Calculated properties

* (010) PdNiSi2 surface (space group Pmn2_1), film thickness 10.7 Å: PET-OMat-S (machine-learned potential) E_surf 1.45 J/m2
* BeTe (space group F-43m): SevenNet-l3i5 (machine-learned potential) formation energy -0.39 eV per atom
* rocksalt ScN (space group Fm-3m), zirconium-on-scandium substitution, substituted fraction x = 1/16: PBE lattice parameter along the a axis 4.514 angstrom, ⟨d⟩ from the doped site to its 6 NNs 2.242 angstrom, relative change in mean atomic volume 0.263 %
* (100) Mg4PdZn surface (space group C2/m), film thickness 10.0 Å: PBE calculated bandgap energy 0.00 eV
* Sb2Te3 (space group Pnma): LDA mean atomic volume 32.0 Å^3/atom; vs measured: Sb2Te3 (R-3m): volume = 31.24 Å³/atom (diffraction)
* Au3Al2GaTe6 (space group Cm): PBE (remark: doubtful: it includes the strain energy of another functional's geometry) formation energy -0.20 eV per atom
* (001) IrSn4 surface (space group Ccce), film thickness 9.5 Å: rev-vdW-DF2 (remark: doubtful) density of states N(E) averaged over approximately EF ± 0.2 eV 0.667 states/eV per atom
* perovskite SrTaNO2: HSE06@PBE calculated bandgap energy 2.24 eV; vs measured: band gap = 2.1 eV (tetragonal perovskite, powder, diffuse reflectance)
* (11-20) hexagonal Y2O3 surface (space group P-3m1), film thickness 7.3 Å: LDA ionization potential 4.66 eV
* Cd3SSe2 (space group Cm), bromine-on-selenium substitution (site 2 of 4), dopant: Br, 25%: r²SCAN lattice parameter along the a axis 15.97 angstrom, unit-cell parameter b 4.356 angstrom, lattice parameter c 10.35 angstrom, ⟨d⟩ from the doped site to its 4 NNs 2.877 angstrom, relative change in mean atomic volume 4.886 %
* MoWS6 (space group P4cc): TPSS average electron effective mass 0.38 m₀
* (100) Ag2ZnSiSe4 surface (space group I-4), film thickness 15.0 Å: PBE E_surf 0.35 J/m2
* (100) t-HfO2 surface, film thickness 9.0 Å: revPBE ionization potential 4.88 eV
* FeSi-type AuBe: PBE density of states N(E) averaged over approximately EF ± 0.2 eV 0.261 states/eV per atom
* Mg4AsBr3Cl2 (space group P31m), neutral chlorine on the bromine site, 30-atom simulation cell: r²SCAN mean outward relaxation of the nearest neighbours around the defect -0.082 angstrom, maximum atomic displacement in the host lattice 0.131 angstrom
* ScGaO3 (space group C2/m), N substituting for O (next to 1 Ga and 2 Sc), 16.7% N: PBEsol total spin moment ms of the cell 1 μ_B, largest single-site spin moment (m_max) 0.541 μ_B